Computed values

r2SCAN+rVV10+SOC run on GaTi3 in Pmmn, No. 59 finished: mean atomic volume = 16 A^3/atom [experiment: GaTi3 (P63/mmc): volume 16.54 Å³/atom (diffraction)]